Calculated properties

r2SCAN run on wurtzite cadmium oxide (remark: without LO-TO splitting) finished: highest-frequency Γ mode without LO–TO splitting = 439 cm⁻¹ [expt.: CdO (rocksalt, Fm-3m): highest zone-centre phonon = 262 cm⁻¹ (infrared measurements)]